Computed values

| Compound | Symmetry | System | Method | Result | lab value |
|---|---|---|---|---|---|
| cubic Ir3 Pa1 | Pm-3m | +2.4% biaxial strain in the (001) plane | optB86b-vdW | theoretical band gap 0.00 eV | - |
| C14 CaMg2 | - | - | PBEsol | volume 27.6 Å³/atom | volume 28.62 Å³/atom (diffraction) |
| hexagonal Ba3 P1 | P63/mcm | - | MACE-MPA-0 (machine-learned potential) | shear modulus (Hill average) 3.20 GPa; Young's modulus (Hill average) 8.33 GPa; elastic constant C11 10.98 GPa; elastic constant C12 3.50 GPa; elastic constant C13 2.38 GPa; elastic constant C33 28.85 GPa | - |
| rhombohedral Al1 Bi2 Fe1 O6 | R3 | +6.75% shear strain between [1-100] and [0001] | PBE+U | largest spin moment on one atom 3.894 μB | - |